DFT results

monoclinic Al5P3AsSb (#8) (at the lattice parameters of Ga5P3AsSb) was studied in r2SCAN, where its mean nearest-neighbor separation equals 2.403 Å and its average distance from the Al site to its 4 nearest neighbors equals 2.443 Å.
rhombohedral Al9Fe3Ca (#155) was studied in PBE, where its lattice parameter a equals 7.316 Å and its c equals 28.05 Å.
Within PET-MAD-S 1.6 (machine-learned potential), monoclinic Ta3V2C5 (#12) is found to have an average volume per atom of 10.3 Å³ per atom.
Within optB88-vdW, cubic ZnNi3 (#221) (at the lattice parameters of Ni3Si) is found to have a magnetic moment per atom of 0.30 Bohr magnetons per atom.
Within PBEsol, tetragonal MnNi (#123) (+0.75% [001] uniaxial strain) is found to have a lattice parameter a of 2.472 Å, a c of 3.599 Å, a crystal density of 8.581 g/cc, a mean nearest-neighbor separation of 2.472 Å, a shortest center-to-vertex distance in the Ni coordination polyhedron of 2.472 Å and a longest Ni bond length in the first coordination shell of 2.509 Å. Measurements on unstrained MnNi (L1_0, P4/mmm) find a = 2.6, c = 3.55 Å (small primitive tetragonal cell).
trigonal NbTaC (#156) ((10-10) in-plane biaxial strain of +4.5%) was studied in PBEsol, where its average volume per atom equals 14.5 Å³ per atom.
orthorhombic Ag2Mg (#71) was studied in PBEsol, where its formation energy from the elements equals -0.18 eV per atom.
Within PET-MAD-S 1.6 (machine-learned potential), Mg3Sb2 (P-3m1) is found to have a minimum optical phonon frequency ω_min at the Γ point (imaginary modes negative) of 78.12 cm-1.
rhombohedral AlInPAs (#160) was studied in PET-MAD-S 1.6 (machine-learned potential), where its formation energy from the elements equals -0.48 eV per atom.
Within SevenNet-0 (machine-learned potential), hexagonal Pt2SbAs (#187) ((0001) in-plane biaxial strain of +1%) is found to have an energy relative to the unstrained structure of 2.161 meV atom⁻¹ and a mean in-plane stress σ∥ (positive = tensile) of 1.751 GPa.
tetragonal Hf2N (#136) was studied in PBEsol, where its electronic DOS in a window of about ±0.2 eV centered on the Fermi energy equals 0.422 states/eV per atom.
Within rev-vdW-DF2, hexagonal SbBN2 (#187) is found to have a crystal density of 5.406 g/cc, a mean nearest-neighbor separation of 1.981 Å, a lattice parameter a of 3.431 Å and an average distance from the Sb site to its 3 nearest neighbors of 1.981 Å.
Within PET-OMat-S (machine-learned potential), trigonal Ni2Ru2SiGe (#156) is found to have a Voigt–Reuss–Hill shear modulus of 57.74 GPa, a Young's modulus (Voigt–Reuss–Hill average) of 159.0 GPa, a C11 of 337.1 GPa, a C12 of 191.8 GPa, a C13 of 142.1 GPa and a C33 of 318.8 GPa.
monoclinic GeSiO4 (#5) ((001) in-plane biaxial strain of -2%) was studied in PBEsol, where its lattice parameter a equals 4.881 Å, its b-axis lattice constant equals 8.711 Å, its c equals 8.501 Å, its crystal density equals 3.028 g/cc, its mean nearest-neighbor separation equals 1.649 Å and its shortest center-to-vertex distance in the Si coordination polyhedron equals 1.610 Å.
tetragonal Zr2PbBaO6 (#123) was studied in PBE, where its formation energy from the elements equals -2.86 eV per atom.
L12 Rh3Ta was studied in PBE, where its average volume per atom equals 14.7 Å³ per atom. In experiments on Rh3Ta (Pm-3m), the volume is 14.38 Å³/atom (diffraction).
Within PBE+U, orthorhombic SnMnTlF7 (#63) is found to have a magnetic moment per atom of 0.00 Bohr magnetons per atom.
Within PET-MAD-S 1.6 (machine-learned potential), a sheet of PtSnSe4 (biaxial strain ε∥ = -1%) is found to have an energy relative to the unstrained structure of 2.288 meV atom⁻¹ and a mean in-plane 2D stress (positive = tensile) of -0.893 N/m.
Within PBE, Ge3Sn (P-6m2) is found to have a bulk elastic modulus of 51 GPa.
monoclinic Sn2Ge2SeTe3 (#8) (-0.8% [001] uniaxial strain) was studied in PET-OMat-S (machine-learned potential), where its average volume per atom equals 29.6 Å³ per atom.
Within r2SCAN, calcite-type AlBO3 (#167) is found to have an average volume per atom of 7.9 Å³ per atom. In the lab, it shows a volume of 7.91 Å³/atom (diffraction).
Within rigid-ion Morse (force field), cubic MgO (#225) (+3% [111] uniaxial strain, lateral dimensions fixed) is found to have an energy relative to the unstrained structure of 8.031 meV atom⁻¹ and a σ (uniaxial, tension positive) of 8.881 GPa.
hexagonal Ag2O (#164) was studied in r2SCAN, where its average volume per atom equals 14.2 Å³ per atom. Measurements on Ag2O (Pn-3m) find a volume of 17.98 Å³/atom (diffraction).
orthorhombic Pb2AlPd3Br2 (#44) was studied in optB88-vdW, where its average volume per atom equals 25.7 Å³ per atom.